{"compound": "MgCu2SiSeTe3", "space_group": "Cm", "method": "DFT-PBEsol", "remark": "without LO-TO splitting", "highest Γ-point phonon frequency [cm-1]": 366}
{"compound": "Ba₂NiHg", "space_group": "R3m", "system": "at the lattice parameters of Ba₂NiZn", "method": "DFT-r2SCAN", "remark": "without LO-TO splitting", "highest Γ-point phonon frequency [cm-1]": 188}
{"compound": "VTe₂ (vanadium ditelluride)", "space_group": "R3m", "method": "rVV10", "remark": "without LO-TO splitting", "highest Γ-point phonon frequency [cm-1]": 270}
{"compound": "KBaBO₃", "space_group": "C2/m", "method": "DFT-r2SCAN", "remark": "without LO-TO splitting", "highest Γ-point phonon frequency [cm-1]": 1245}
{"compound": "H (hydrogen)", "space_group": "Pa-3", "system": "at 4 GPa", "method": "PBEsol+D3", "remark": "without LO-TO splitting", "highest Γ-point phonon frequency [cm-1]": 4059, "expt.": "H2 (P63/mmc) at ambient pressure: highest zone-centre phonon = 4150 cm⁻¹ (coherent Raman spectroscopy of the Q1(0) vibron)"}
{"compound": "Zn₃Ga₃Te₂SeI₃", "space_group": "P31m", "system": "at the lattice parameters of Hg₃Ga₃Te₂SeI₃", "method": "HSE06+D3", "remark": "without LO-TO splitting", "highest Γ-point phonon frequency [cm-1]": 280}
{"compound": "Al7Sb", "space_group": "P-6m2", "method": "DFT-PBEsol", "remark": "without LO-TO splitting", "highest Γ-point phonon frequency [cm-1]": 277}
{"compound": "D022 zirconium trialuminide", "method": "DFT-r2SCAN", "remark": "without LO-TO splitting", "highest Γ-point phonon frequency [cm-1]": 347}